We ran r2SCAN meta-GGA on HfGeO4 (Cmmm) (+3% biaxial strain in the (001) plane) and found that its lattice constant a is 6.681 Å, its lattice parameter b is 6.822 Å, its unit-cell parameter c is 2.994 Å, its mass density is 7.670 g/cc, its average distance from each atom to its closest neighbor is 1.965 Å and its minimum first-shell coordination distance d_min of O is 1.948 Å.

In experiments on unstrained HgSe (F-43m), the volume is 27.98 Å³/atom (diffraction). We ran SevenNet-l3i5 (machine-learned potential) on HgSe (P3_221) (-0.75% uniaxial strain along [1-100]) and found that its volume per atom is 28.9 Å³ per atom.

We ran HSE06 hybrid DFT on BaAu2Sn2 (I4/mmm) (on the lattice of BaAu2Ga2) and found that its softest optical mode frequency at q = 0 (negative if unstable) is 51.95 cm^-1.

When CsRbLi2Mg2O4 (Cm) is calculated with GGA-PBEsol, the average high-frequency dielectric constant is 3.375 and the n_∞ (orientational average) is 1.837.